crystal	symmetry	system	functional	remark	result	experimental value
Li3ZnSn	R3m, No. 160	ε_[0001] = +1.2%, uniaxial	PBE	-	mean lateral strain ε_lat -0.063 %	-
NbZrWN3	I4mm	-	PBE	-	cell volume per atom 11.1 Å³/atom	-
Co3Cu2	C2/m, No. 12	-0.8% biaxial strain parallel to (100)	MACE-MPA-0 (machine-learned potential)	-	energy relative to the unstrained structure 1.083 meV/atom; ⟨σ_∥⟩ (tension positive) -1.937 GPa	-
Sr2TiNbO6	P4/mmm	-	PW91	-	density of electronic states g(E) within roughly 0.2 eV on either side of the Fermi level 0.208 states/eV per atom	-
Ag2CuSn	Pmm2, No. 25	ε_[010] = +2%, uniaxial	SevenNet-l3i5 (machine-learned potential)	-	cell volume per atom 18.0 Å³/atom	-
W3MoS4Se4	Pm, No. 6	ε_[010] = +1.5%, uniaxial	LDA	-	electron band mass 0.67 m₀	-
hexagonal MoP	-	-3% [11-20] uniaxial strain, lateral dimensions fixed	MACE-MPA-0 (machine-learned potential)	-	energy relative to the unstrained structure 16.71 meV/atom; uniaxial stress σ (positive in tension) -12.56 GPa	-
RbNaCO3	P3m1	-1% uniaxial strain along [0001]	PET-OMAD-S (machine-learned potential)	-	energy relative to the unstrained structure 0.150 meV/atom; uniaxial stress σ (positive in tension) -0.302 GPa	-
Al3PN2	Cmc2_1, No. 36	ε_[001] = -4.5%, uniaxial	PBE	-	electron band mass 0.37 m₀	-
clinoenstatite (MgSiO3)	-	+1.6% biaxial strain parallel to (010)	PBE+D3(BJ)	-	electron band mass 0.43 m₀	-
In3GaSe3S	P3m1, No. 156	-0.8% biaxial strain parallel to (0001)	PBE+D3(BJ)	-	cell volume per atom 26.9 Å³/atom	-
Cs2Ni3P2I2	Fmm2, No. 42	at p = 2 GPa	PBEsol	doubtful	electron band mass 0.69 m₀	-
ordered Ge0.75Si0.25	C2/m, No. 12	-2% biaxial strain parallel to (001)	GFN1-xTB (tight binding)	-	lowest Γ-point phonon frequency excluding acoustic modes (imaginary reported as negative) 46.45 cm^-1	-
GeSb2Te4	-	two-dimensional structure	r2SCAN+rVV10	doubtful: it includes the strain energy of another functional's geometry	formation energy -0.05 eV/atom	-
8H-ZnS	P6_3mc, No. 186	+1.5% [0001] uniaxial strain, lateral dimensions fixed	PBE+U	-	calculated direct gap E_g,dir 2.249 eV	unstrained ZnS (8H, P63mc): band gap = 3.83 eV
NaVO2S	P4/mmm, No. 123	with the lattice vectors of NaTaO2S	PBEsol	-	max. atomic spin moment m_s 0.000 Bohr magnetons	-
wurtzite InP	P6_3mc, No. 186	-	PET-OMAD-S (machine-learned potential)	-	cell volume per atom 25.4 Å³/atom	InP (F-43m): volume = 25.27 Å³/atom (diffraction)
HfO2	P42/nmc	-3% biaxial strain in the (110) plane	PBE	-	energy relative to the unstrained structure 29.00 meV/atom; ⟨σ_∥⟩ (tension positive) -14.51 GPa	-
Mo2Pt4NiSi5	Pm, No. 6	ε_[001] = -2%, uniaxial	PET-OMat-S (machine-learned potential)	-	energy relative to the unstrained structure 3.255 meV/atom; uniaxial stress σ (positive in tension) -3.512 GPa	-
CrPI	P-6m2, No. 187	with the lattice vectors of MoPI	rev-vdW-DF2	-	magnetization M 0.81 μB per atom	-
Mg2Mn2OF6	Fd-3m, No. 227	-	PBE+U	-	formation energy -3.22 eV/atom	-
SbGaSe2Te	R3m, No. 160	-	r2SCAN+rVV10	doubtful: it includes the strain energy of another functional's geometry	formation energy -0.29 eV/atom	-
CoNiGeSi	Pmn2_1, No. 31	-	PBE	-	density of electronic states g(E) within roughly 0.2 eV on either side of the Fermi level 0.370 states/eV per atom	-
LaSc2RuO6	R3, No. 146	-	PBEsol	without LO-TO splitting	highest-frequency Γ mode without LO–TO splitting 622 cm^-1	-